Computed values

With PBEsol, we obtain for Y4Ta3NbO16 [C2] a formation energy of -3.4 eV/atom. Calculations on CuAu-type NiPt with EAM (force field) yield a volume of 13 Å³/atom. Calculations on AgMnO2 [P-1, no. 2] with HSE06 yield a net magnetic moment of 0.0 μB/atom. With AM05+U, we obtain for cubic perovskite LaNiO3 a volume of 11 Å³/atom. Experiment gives LaNiO3 (R-3c) a volume of 11.25 Å³/atom (diffraction). With PET-OMAD-S+D3(BJ) (machine-learned potential), we obtain for CH7N7O4 [Pc, no. 7] a volume of 9 Å³/atom. In experiments on it, the volume is 9.59 Å³/atom (293 K, diffraction). Calculations on Co3Fe2MnNi2 [P-4m2, no. 115] with vdW-DF-cx (remark: not the ground state) yield a density of states within about 0.2 eV of the Fermi level of 1.150 states/eV per atom, a spin polarisation near the Fermi level of 2.36 % and a largest spin moment on one atom of 2.231 μB. Calculations on C20H28Se4 [P-1] with HSE06+D3 yield a theoretical band gap of 1.9 eV. Calculations on CuAu-ordered GaP0.5As0.5 [P-4m2, no. 115] ((001) biaxial strain, ε = +1%) with PBEsol yield an energy relative to the unstrained cell of 1.554 meV/atom and a mean in-plane stress, positive in tension of 1.237 GPa. With PBEsol, we obtain for AlO6ScZn3 [R3m, no. 160] a mean electron effective mass of 0.32 m_e. With LDA, we obtain for Hg2Y3 [P4/mmm] (at 6 GPa) a density of states within about 0.2 eV of the Fermi level of 1.288 states/eV per atom. Calculations on VRuCoPt [Pmmm] with RPA@r2SCAN yield a formation energy of -0.3 eV/atom. With PET-OMAD-S (machine-learned potential), we obtain for PSb3Ti [Pm, no. 6] (ε_[010] = +2%, uniaxial) a volume of 23 Å³/atom. With r2SCAN, we obtain for Co2CuO5Zn2 [Amm2, no. 38] a density of 6.392 g/cm³, a mean distance to the nearest neighbour of 1.944 Å, a lattice constant a of 2.865 Å, a lattice constant b of 3.847 Å, a lattice constant c of 18.49 Å and a mean distance from the Zn site to its 8 nearest neighbours of 2.345 Å. With HSE06, we obtain for TaNbWMo [F-43m] a density of states within about 0.2 eV of the Fermi level of 0.598 states/eV per atom, a mean Fermi velocity of 7.819 10⁵ m/s, a shear modulus (Hill average) of 63.27 GPa, a Young's modulus (Hill average) of 175.1 GPa, an elastic constant C11 of 396.6 GPa and an elastic constant C12 of 179.3 GPa. Measurements on TaNbWMo (Im-3m) find a Young's modulus of 220 GPa (296 K, from compression stress-strain curve, compression test). With HSE06, we obtain for Mg7S2Se2Te3 [R3m, no. 160] ((11-20) biaxial strain, ε = -1.5%) a strain normal to the (11-20) plane of 1.397 %. Calculations on Ca3Ga2O6 [R-3c] with SevenNet-0+D3(BJ) (machine-learned potential) yield a shear modulus (Hill average) of 15.94 GPa, a Young's modulus (Hill average) of 44.35 GPa, an elastic constant C11 of 107.0 GPa, an elastic constant C12 of 96.66 GPa, an elastic constant C13 of 26.86 GPa and an elastic constant C33 of 111.8 GPa. Calculations on Fe4Mn5Ni [P4/mmm, no. 123] with PET-OMat-S (machine-learned potential) yield a bulk modulus of 167 GPa. Calculations on Cs2H6Pd [Fm-3m, no. 225] (in the unit cell of Rb2PdH6) with LDA yield a Poisson's ratio (Hill average) of 0.444, a longitudinal speed of sound in a polycrystal of 2.847 km/s, a transverse speed of sound in a polycrystal of 0.905 km/s and an elastic Debye temperature of 122.6 K. With HSE06, we obtain for Al4Ca2PdPt5 [Cmmm, no. 65] a volume of 18 Å³/atom. With r2SCAN, we obtain for YMn2Co2 [I4/mmm] (+1% biaxial strain in the (110) plane) (remark: doubtful) a volume of 16 Å³/atom. Calculations on CaPb2Te3 [C2/c, no. 15] with HSE06 yield an energy relative to the Immm order of -0.158 meV/atom. With PBEsol, we obtain for BaHg2 [Imma] an elastic Debye temperature of 112.6 K. With r2SCAN, we obtain for Al2O6Sr3 [R-3c, no. 167] a bulk modulus of 74 GPa. With r2SCAN, we obtain for CdPb4S5 [I4/mmm] (-2% uniaxial strain along [100]) a mean electron effective mass of 0.26 m_e. With r2SCAN, we obtain for Fe2Si2Th [I4/mmm, no. 139] (ε = -3.6% along [100], all other strain components zero) a mean distance to the nearest neighbour of 2.397 Å, a shortest distance from Fe to its first shell of neighbours of 2.234 Å and a longest distance from Fe to its first shell of neighbours of 2.260 Å. Calculations on Hg6S5Se [P31m, no. 157] with PET-OMat-S (machine-learned potential) yield an elastic constant C44 of 13.82 GPa, a Poisson's ratio (Hill average) of 0.350, a longitudinal speed of sound in a polycrystal of 3.072 km/s, a transverse speed of sound in a polycrystal of 1.475 km/s and an elastic Debye temperature of 163.3 K. Calculations on C6H10S2 [P21/c, no. 14] with rVV10 (remark: doubtful) yield a mean electron effective mass of 0.79 m_e. Calculations on O2Sr2Te2Zr [I4/mmm, no. 139] with r2SCAN yield a hole mass (harmonic mean over directions) of 0.347 m_e and a median energy of the optical transitions of 4.759 eV. With SevenNet-0 (machine-learned potential), we obtain for Al2B2Fe [P4/mbm, no. 127] a volume of 10 Å³/atom. Calculations on CaSb [P63/mmc, no. 194] ((0001) biaxial strain, ε = +3%) with r2SCAN (remark: doubtful: the k-mesh, or the interpolation on it, may be too coarse) yield a volume of 34 Å³/atom. With r2SCAN, we obtain for IPbSbSe2 [C2/m, no. 12] (at p = 3 GPa) a mean electron effective mass of 0.26 m_e. Calculations on Fe6In2Pb3Sn [Imm2, no. 44] with HSE06 (remark: not the ground state) yield a theoretical band gap of 0.0 eV.